C2H3CuN4 [P21/c, No. 14] by r2SCAN+rVV10 => main component V_zz of the EFG tensor at Cu 17.8 ×10²¹ V/m², EFG asymmetry parameter η at the Cu site 0.07, absolute value of eQV_zz/h at the copper nucleus 94.8 MHz, highest Cu NQR frequency 47.4 MHz
Rb(O2)3 [C2/c, No. 15] by r2SCAN => main component V_zz of the EFG tensor at Rb 0.61 ×10²¹ V/m², EFG asymmetry parameter η at the Rb site 0.84, absolute value of eQV_zz/h at the rubidium nucleus 1.96 MHz, highest Rb NQR frequency 1.09 MHz
gallium (Ga) [Cmcm, No. 63] by r2SCAN => main component V_zz of the EFG tensor at Ga 3.21 ×10²¹ V/m², EFG asymmetry parameter η at the Ga site 0.33, absolute value of eQV_zz/h at the gallium nucleus 13.3 MHz, highest Ga NQR frequency 6.76 MHz; vs measured: Ga (Cmce): field gradient asymmetry = 0.171 (for Ga, at 285 K, by nuclear quadrupole resonance), quadrupole coupling = 21.648 MHz (for Ga, for ⁶⁹Ga, at 285 K, by nuclear quadrupole resonance)
Ba3ThTe7 [Imm2, No. 44] by r2SCAN+rVV10 => main component V_zz of the EFG tensor at Th -8.94 ×10²¹ V/m², EFG asymmetry parameter η at the Th site 0.29, absolute value of eQV_zz/h at the thorium nucleus 672 MHz, highest Th NQR frequency 198 MHz
GaNb4Se4S4 [F-43m, No. 216] by r2SCAN => main component V_zz of the EFG tensor at Ga 0.00 ×10²¹ V/m², main component V_zz of the EFG tensor at Nb 2.51 ×10²¹ V/m², EFG asymmetry parameter η at the Nb site 0.00, absolute value of eQV_zz/h at the niobium nucleus 19.5 MHz, highest Nb NQR frequency 3.24 MHz, main component V_zz of the EFG tensor at Se 16.8 ×10²¹ V/m²
ZrIn [I41/amd, No. 141] by r2SCAN => main component V_zz of the EFG tensor at Zr -5.75 ×10²¹ V/m², EFG asymmetry parameter η at the Zr site 0.00, absolute value of eQV_zz/h at the zirconium nucleus 24.5 MHz, highest Zr NQR frequency 7.34 MHz, main component V_zz of the EFG tensor at In 13.6 ×10²¹ V/m², EFG asymmetry parameter η at the In site 0.00
C11H16N3O8P [P-1, No. 2] by r2SCAN+rVV10 => main component V_zz of the EFG tensor at P 0.56 ×10²¹ V/m², EFG asymmetry parameter η at the P site 0.81
La2NiGe3 [Fmmm] by r2SCAN => main component V_zz of the EFG tensor at Ni 1.00 ×10²¹ V/m², EFG asymmetry parameter η at the Ni site 0.03, absolute value of eQV_zz/h at the nickel nucleus 3.92 MHz, highest Ni NQR frequency 1.96 MHz
bismuth(III) sulfate (Bi2(SO4)3) [C2/c, No. 15] by r2SCAN => main component V_zz of the EFG tensor at Bi 12.5 ×10²¹ V/m², EFG asymmetry parameter η at the Bi site 0.13, absolute value of eQV_zz/h at the bismuth nucleus 127 MHz, highest Bi NQR frequency 21.2 MHz
Pb2Zr3Se8 [C2/m, No. 12] by r2SCAN+rVV10 => main component V_zz of the EFG tensor at Pb 14.2 ×10²¹ V/m², EFG asymmetry parameter η at the Pb site 0.60
RaSr3Sn2 [Pmc21, No. 26] by r2SCAN => main component V_zz of the EFG tensor at Ra 15.2 ×10²¹ V/m², EFG asymmetry parameter η at the Ra site 0.30
LaNi5Ge3 [Cmcm, No. 63] by r2SCAN => main component V_zz of the EFG tensor at La 2.42 ×10²¹ V/m², EFG asymmetry parameter η at the La site 0.12, absolute value of eQV_zz/h at the lanthanum nucleus 12.0 MHz, highest La NQR frequency 2.58 MHz